formula & symmetry & experiment & functional & result \\
\hline
FeBe3 & R-3m, No. 166 & - & r²SCAN & enthalpy of formation -0.13 eV per atom \\
orthorhombic bismuth tantalate & - & volume 13.72 Å³/atom (diffraction) & r²SCANh & average volume per atom 13.8 Å³ per atom \\
Li4CrBr6F & F-43m, No. 216 & - & r²SCAN+U & shear elastic modulus 7 GPa; elastic modulus (E) 19 GPa \\
SrSeS & Ima2, No. 46 & - & HSE06 & calculated energy band gap 1.88 eV \\
TlInF6 & R-3, No. 148 & - & HSE06 & calculated energy band gap 4.76 eV \\
TiAs2S5 & C2, No. 5 & - & r²SCAN+rVV10 & mass per unit volume 3.44 g/cm³; energy relative to competing phases 57 meV/atom; cohesive energy Ec 3.91 eV per atom \\
PaO2F & P3m1, No. 156 & - & r²SCAN+rVV10 & average volume per atom 14.2 Å³ per atom \\
HfSiS & P4/nmm & - & r²SCAN+rVV10 & enthalpy of formation -1.30 eV per atom \\
TiMn2Pt3Sb3 & C222, No. 21 & - & r²SCAN & largest local moment 4.26 μB; volume magnetization μ0M 0.58 T; Fermi-level spin polarization magnitude 100 %; ferromagnetic stabilization energy relative to the lowest competing magnetic order 24 meV per magnetic atom \\
CsHfF5 & Amm2, No. 38 & - & PBE0 & average volume per atom 24.7 Å³ per atom \\
MgNi3C & Pm-3m, No. 221 & - & r²SCAN & enthalpy of formation -0.11 eV per atom \\
beta-copper(I) thiocyanate & P6_3mc, No. 186 & band gap 3.6 eV & HSE06 & bandgap calculated with the HSE06 hybrid functional 3.20 eV \\